Simulation summary

Crystal; Symmetry; Case; observed; Functional; Calculated band gap [eV]
monoclinic Hf2CoSn intermetallic; P21/m, monoclinic; (100) facet, thickness t = 16.3 Å; -; DFT-PBEsol; 0.0
(001) orthorhombic Br1 Cs1 I2 surface; Pnma, orthorhombic; thickness t = 4.8 Å; -; HSEsol; 3.2
Pb4SnS2Se3; Cm; (010) surface, 8.5 Å film; -; DFT-HSE06; 1.6
monoclinic yttrium indium oxide (Y4In2O9); Cm, monoclinic; -; -; DFT-r2SCAN; 2.8
orthorhombic MnAu2Sn6 intermetallic; Immm, orthorhombic; -; -; PBEsol+DMFT; 0.0
hexagonal iron arsenide (Fe3As); P63/mmc, hexagonal; (0001) facet, thickness t = 6.3 Å; -; HSE03; 0.0
Co2AgCu; R-3m; (11-20) surface, 5.2 Å film; -; PBEsol+DMFT; 0.0
(100) orthorhombic Mg1 S4 Se1 Zn4 surface; Imm2, orthorhombic; thickness t = 7.7 Å; -; DFT-HSE06; 3.4
rhombohedral LaAu4AgGa2 intermetallic; R-3m, rhombohedral; (11-20) facet, thickness t = 11.1 Å; -; DFT-HSE06; 0.0
Mn10FeOs; P1; -; -; DFT-HSE06; 0.0
MgPb3S3Se; Amm2; -; -; HSEsol; 0.8
orthorhombic NbRu3Ni2Al4 intermetallic; Amm2, orthorhombic; (010) facet, thickness t = 4.2 Å; -; DFT-r2SCAN; 0.0
CaP4; P21/c; -; -; HISS; 1.4
rhombohedral Sc4PtAu2Zn intermetallic; R-3m, rhombohedral; (11-20) facet, thickness t = 7.0 Å; -; DFT-HSE06; 0.0
lithium yttrium copper phosphide (LiYCu2P2); -; thin film exposing the (10-10) face, thickness ~14 Å, Au replacing the outermost Cu atoms; -; DFT-HSE06; 0.0
monoclinic Bi1 I1 Se1; P21/m, monoclinic; 2D sheet, 3L; bulk Bi1 I1 Se1 (SbSI type, Pnma): band gap = 1.32 eV; HSE12; 2.2
fluorite NpO2; -; -; NpO2 (Fm-3m): band gap = 2.85 eV (film, 295 K, optical absorption); HSEsol; 2.4
Mg2SnSiAs4; I-4; -; -; HSE12; 2.2
(11-20) hexagonal perovskite BaNiO3 surface; -; thickness t = 11.2 Å; -; DFT (LDA); 0.6
tetragonal barium indium telluride (BaIn2Te4); P4/nbm, tetragonal; (101) facet, thickness t = 13.6 Å; -; HSE12; 2.1
(001) orthorhombic YPdAl surface; -; thickness t = 11.5 Å; -; DFT-HSE06; 0.0
orthorhombic Ta2W3 intermetallic; Fmmm, orthorhombic; -; -; DFT-HSE06; 0.0
(11-20) rhombohedral C1 Nb2 Sb1 surface; R-3m, rhombohedral; thickness t = 6.5 Å; -; HSE12s; 0.0
Ba2PtPdGa6; R-3m; (11-20) surface, 9.8 Å film; -; DFT-HSE06; 0.0